Calculations on Na2Mg(CO3)2 in R-3 with LAK yield a ΔEf of -2.07 eV atom⁻¹.

With HSE06+D3, we obtain for half-Heusler titanium cobalt antimonide in #216 a magnetization M of 0.00 Bohr magnetons per atom.

Calculations on Lu5Si3 in #193 with optB88-vdW yield a unit-cell parameter a of 8.200 Å and a lattice parameter c of 6.140 Å. In experiments on it, a = 8.21 Å.

Calculations on B1 silver fluoride with PET-OMat (a learned potential that was trained on PBE), at its own relaxed structure and not DFT's yield a cell volume per atom of 15.8 Å³/atom. Experiment gives AgF (Fm-3m) a volume of 14.89 Å³/atom (diffraction).

Calculations on A15 SnV3 with r2SCAN yield a cell volume per atom of 16.0 Å³/atom. Measurements on it find a volume of 15.39 Å³/atom (diffraction).

Calculations on zirconium tin carbide MAX phase with BLYP yield a G (polycrystalline average) of 70.5 GPa, a polycrystalline elastic modulus E of 176 GPa, a Poisson's ratio (polycrystalline average) of 0.245, a c11 of 207 GPa, a c12 of 66.2 GPa and a c13 of 70.1 GPa. As measured, it has a Young's modulus of 178 GPa (211 MAX phase).

With r2SCAN+rVV10, we obtain for In5CoCe in #123 a c33 of 135 GPa, a c44 of 41.0 GPa and a c66 of 46.4 GPa.

With AM05, we obtain for L10 HgPt a cell volume per atom of 17.1 Å³/atom. As measured, it has a volume of 16.88 Å³/atom (diffraction).

With PET-OMATPES (a learned potential that was trained on r2SCAN), at its own relaxed structure and not DFT's, we obtain for alpha-bismuth telluride a cell volume per atom of 36.4 Å³/atom. Measurements on it find a volume of 33.95 Å³/atom (diffraction).

With r2SCAN, we obtain for sodium hexafluoroaluminate in #14 a static relative permittivity of 6.1. Experiment gives it a static permittivity of 6 (bulk value).

With r2SCAN+rVV10, corrected for spin-orbit coupling, we obtain for SnCs2P2Se6 in #14 a ΔEf of -0.72 eV atom⁻¹.

Calculations on rock-salt tin telluride with vdW-DF-cx yield a ΔEf of -0.28 eV atom⁻¹. Measurements on it find a formation enthalpy of -60.6 kJ/mol (give or take 0.043, at 298 K, by mass spectrometry of the vapour).